First-principles data

[GW (G₀W₀@PBEsol)] BeZn3S4 (P3m1): calculated energy band gap = 3.81 eV
[LDA] Pb2ZnS2Te (I4mm, tetragonal): density of states within about 0.2 eV of the Fermi energy = 0.200 states/eV per atom
[PBEsol] KClF2 (R-3m, rhombohedral): B_0 = 23 GPa
[MACE-MPA-0 (machine-learned potential)] rock-salt titanium carbide (Fm-3m, cubic), +2% uniaxial strain along [001] (remark: without LO-TO splitting): ω_max(Γ) = 462 cm^-1
[GFN1-xTB (tight binding)] rock-salt SiC (Fm-3m): ΔE (vs. R3m phase) = 829.1 meV/atom
[LDA] ZnIn2SiO6 (I4/m, tetragonal): conduction-band effective mass = 0.30 mₑ
[PBE] ordered W0.5Mo0.5N (P-3m1, trigonal), at 8 GPa: density of states within about 0.2 eV of the Fermi energy = 0.437 states/eV per atom, average v_F = 7.428 10⁵ m/s
[PBEsol] L12-ordered CuAu3: longitudinal acoustic velocity (polycrystalline average) = 3.587 km/s, transverse acoustic velocity v_T in polycrystalline form = 1.452 km/s, Θ_D (elastic) = 194.5 K
[PBEsol] Sc2GaN3 (P3m1, trigonal), on the lattice of In2GaN3: VRH shear modulus G = 57.00 GPa, E_VRH = 147.3 GPa, second-order elastic constant C11 = 211.6 GPa, second-order elastic constant C12 = 82.69 GPa, second-order elastic constant C13 = 74.37 GPa
[Tersoff (force field)] hexagonal-diamond Ge (P63/mmc), -0.75% biaxial strain in the (0001) plane (remark: without LO-TO splitting): ω_max(Γ) = 337 cm^-1 [expt.: unstrained Ge (4-layer polytype, P63/mmc): highest zone-centre phonon 299 cm⁻¹ (powder, Raman)]
[HSE06] germanium selenide (GeSe), two-dimensional crystal, -0.5% biaxial strain in its plane: calculated E_g (direct) = 3.324 eV
[AM05] TaW6 (C2/m, monoclinic), -2.4% biaxial strain in the (001) plane (remark: doubtful: the k-mesh, or the interpolation on it, may be too coarse): density of states within about 0.2 eV of the Fermi energy = 0.400 states/eV per atom
[WC] Ti2CoNiSi2 (P2_1/m, monoclinic) (remark: doubtful: it includes the strain energy of another functional's geometry): enthalpy of formation = -0.86 eV/atom
[PBEsol] Si4C3Ge (Amm2), +1% uniaxial strain along [001]: average volume per atom = 12.6 Å³ per atom
[PBEsol] Ba2ScTaO6 (Pmm2, orthorhombic), -1% biaxial strain in the (010) plane: unit-cell parameter a = 4.043 Å, unit cell dimension b = 8.326 Å, unit cell dimension c = 4.050 Å, D_calc = 7.267 g/cm³, mean nearest-neighbour (NN) spacing = 2.153 Å, d_min(O–first shell) = 1.956 Å
[HSE06@PBE] α-magnesium sulfate, +5.4% shear strain between [010] and [100]: calculated energy band gap = 7.48 eV